When a (11-20)-oriented surface of ordered Ba0.5Sr0.5O (space group R-3m) (3.8 Å thin film) is calculated with HSE06@PBE, the theoretical VBM–CBM gap is 3.2 eV.
We ran PBE+D3(BJ) on a 2D sheet of In3Ga3Se4Te2 (space group Cm) (1L) and found that its theoretical VBM–CBM gap is 1.5 eV.
We ran HSE on ordered Sc0.5Al0.5N (space group C2/m) and found that its theoretical VBM–CBM gap is 1.9 eV.
When a (101)-oriented surface of tetragonal TlSe (space group I4/mcm) (8.1 Å thin film) is calculated with PBE0@PBE, the theoretical VBM–CBM gap is 2.3 eV. Experimentally, bulk TlSe (tetragonal, I4/mcm) has a band gap of 0.75 eV.
We ran r²SCANh on HgSnCO (space group R3m) and found that its theoretical VBM–CBM gap is 0.3 eV.
When a (10-10)-oriented surface of Hf3CN2 (space group P6322) (14.2 Å thin film) is calculated with GGA-PBE, the theoretical VBM–CBM gap is 0.0 eV.
We ran HSE06@PBE on ordered CsBr0.5Cl0.5 (space group R-3m) and found that its theoretical VBM–CBM gap is 5.8 eV.
When the (010) surface of AuAg (space group Pmmn) (10.1 Å film) is calculated with revPBE, the theoretical VBM–CBM gap is 0.0 eV.
When Ge2Bi2Te5 (space group Cm) is calculated with HSE, the theoretical VBM–CBM gap is 0.4 eV.
We ran HSE06@PBE on rock-salt MgSe (space group Fm-3m) and found that its theoretical VBM–CBM gap is 2.7 eV. When MgSe (zinc blende, F-43m) is measured, the band gap is 4.05 eV (300 K).
We ran DFT-LDA on NaBiSe2 (space group Fd-3m) and found that its theoretical VBM–CBM gap is 1.3 eV.
We ran HSE06@PBE on a 2D sheet of ZrSSe (space group P3m1) (1L) and found that its theoretical VBM–CBM gap is 1.5 eV. When bulk ZrSSe (alloy, P-3m1) is measured, the band gap is 1.32 eV (optical absorption).
We ran MS2 on ordered LuAl0.5Ga0.5O3 (space group R3) and found that its theoretical VBM–CBM gap is 3.7 eV.
We ran PBE+D3(BJ) on a 2D sheet of BiSbSeTe2 (space group R3m) (1L) and found that its theoretical VBM–CBM gap is 1.0 eV.
We ran GGA-PBEsol on a 2D sheet of Zn3Si2GeS9 and found that its theoretical VBM–CBM gap is 0.0 eV.
When ordered Al0.25In0.5Ga0.25As0.25P0.75 (space group Cm) is calculated with GW (G0W0 from PBE), the theoretical VBM–CBM gap is 1.6 eV.